Simulation summary

Crystal	Symmetry	System	Method	Cell volume per atom [Å3/atom]	experiment
MgMnCo2	P4/mmm, tetragonal	-0.75% biaxial strain in the (001) plane	DFT (PBEsol)	12	-
TiNbMoGa	P4mm, tetragonal	-	AM05	16	-
CsRbO2Cl	Cm, monoclinic	-	HSE06 hybrid DFT	30	-
PbCd2SSe2	P-3m1, trigonal	-	PET-MAD-S 1.6 (machine-learned potential)	24	-
RbLiCdTe2	I-4m2, tetragonal	-	SCAN	32	-
Ti4AuC2Sb	P-6m2	-	DFT (PBEsol)	14	-
ScAs3Te6	R3m, rhombohedral	-	PET-OMAD-S+D3(BJ) (machine-learned potential)	26	-
Ga2AlNP2	I-4m2, tetragonal	-3% uniaxial strain along [001]	r²SCAN+rVV10	17	-
K2SbBr5	C2	-	DFT (PBEsol)	41	-
MgO	F-43m	-	DFT (PBEsol)	12	MgO (Fm-3m): volume 9.33 Å³/atom (diffraction)
Sc4Bi2AsTe	Cmmm, orthorhombic	-	SG4	24	-
CoPdNi2N	P4/mmm, tetragonal	-	HSE12s	12	-